Simulation summary

TiZrLaKO6 (space group I-4), -1.5% isotropic strain within the (001) plane / DFT-PBEsol / V/N: 12.4 A^3/atom
3C-SiC (space group F-43m), -0.5% uniaxial strain along [001] / vdW-DF-cx (remark: doubtful: the result may have an error that comes from the set-up or the analysis) / electron effective mass: 0.30 m_e; vs experiment: unstrained SiC (zincblende, F-43m): electron mass 0.31 m_e
SnC2O6 (space group C222) / RPBE / wavenumber of the lowest-lying optical phonon at the Brillouin zone centre (negative if imaginary): -255.8 cm^-1
tantalum carbide (TaC) (space group Fm-3m), constrained to the PaC lattice / DFT-r2SCAN / calculated E_gap: 0.00 eV
NaRbO8Br2 (space group R3m), constrained to the RbNaO8Cl2 lattice / PBE+D3(BJ) / calculated minimum direct band gap: 2.343 eV
MoPt2-type Pt2V, +1.2% isotropic strain within the (100) plane / DFT-r2SCAN / a: 2.706 Å / b lattice parameter: 3.839 Å / unit-cell parameter c: 8.483 Å / ρ_calc: 16.62 g/cm^3 / average nearest-neighbor distance: 2.706 Å / shortest V–neighbor distance in the first coordination shell: 2.706 Å; vs experiment: Pt2V (Immm): a = 2.724, b = 8.302 Å (X-ray powder diffraction, on the paper's own axes)
Ga3P2Bi (space group I-4m2) / PET-OMAD-S (machine-learned potential) / C44: 41.34 GPa / Poisson's ratio ν_H in the Hill approximation: 0.290 / polycrystalline P-wave velocity: 4.238 km/s / v_t (polycrystal): 2.304 km/s / Debye temperature derived from elastic moduli: 267.5 K
bismuth sulfide (Bi2S3), two-dimensional crystal, ε = +6% along the shortest lattice translation, zero transverse strain / PET-MAD-S 1.6 (machine-learned potential) / ΔE vs. the undeformed cell: 19.77 meV per atom / uniaxial membrane stress (negative in compression): 3.668 N/m